DFT results

formula; space group; functional; remark; calculated electronic band gap [eV]; lab value
ZnSb2F8; P21/c; optB86b-vdW; -; 4.29; -
MoW; No. 227; r2SCAN; -; 0.00; -
BaLiSb; No. 194; evGW0; -; 1.72; -
MgGeAs2; I-42d; an optimally tuned hybrid with spin-orbit coupling; -; 1.62; -
AlNiPd4; No. 65; r2SCAN; -; 0.00; -
AgCuGeHgS4; No. 82; HSE06; -; 1.36; -
Ruddlesden-Popper Fe2O6Sr3; -; HSE06; -; 3.25; -
melilite-type Be2Er2GeO7; -; HSE06; 4f levels left out; 6.31; -
As5ThY4; No. 87; r2SCAN; -; 0.00; -
Cu2ZnGeTe2S2; C2; HSE06; -; 1.06; -
BiO5RbSr2; No. 71; r²SCAN+rVV10; -; 1.85; -
AuInTe2; No. 72; DD-RSH-CAM with spin-orbit coupling; -; 1.41; -
LaNiZn11; No. 12; r2SCAN; -; 0.00; -
In3SbS6; P21/m; HSE06; -; 2.28; -
Ag2BiO3; No. 34; r2SCAN; -; 0.97; band gap = 1.25 eV (orthorhombic Pnn2, ceramic, spectroscopic ellipsometry)
Mn6O23Sr12; No. 2; r²SCAN+U; -; 0.87; -
Ba4InO8Ta; No. 65; HSE06; -; 4.87; -
Ag2F6Ni; No. 136; HSE06; -; 0.29; -
lanthanum lutetium oxide; No. 62; HSE06; -; 6.36; optical gap = 5.6 eV (at an unstated temperature, on a single crystal)
HfMgNa2O12P2S; No. 9; PBE0; -; 7.23; -
Gd3O6Y; No. 148; HSE06; -; 5.52; -
ScAlN2; Pna21; HSE06; -; 4.32; -
Al4O11Y4; No. 1; r2SCAN; -; 2.20; -
SrMg5Sb4; P-3m1; HSE06; -; 0.87; -
Au2Er7Te2; No. 12; r²SCAN+rVV10; 4f levels left out; 0.00; -
As2MgO8Zn2; No. 14; HSE06; -; 4.93; -
BCu2GaS4; No. 82; HSE06; -; 3.10; -
Pb3Sb8; No. 166; LDA; -; 0.00; -
BiLiSr; No. 62; HSE06; -; 1.07; -
CaHgO2; No. 166; DD-RSH-CAM with spin-orbit coupling; -; 5.09; -
calcium tetraboride; No. 62; HSE06; -; 0.26; -
CdNbO3Cl; Pnma; HSE06; -; 5.11; -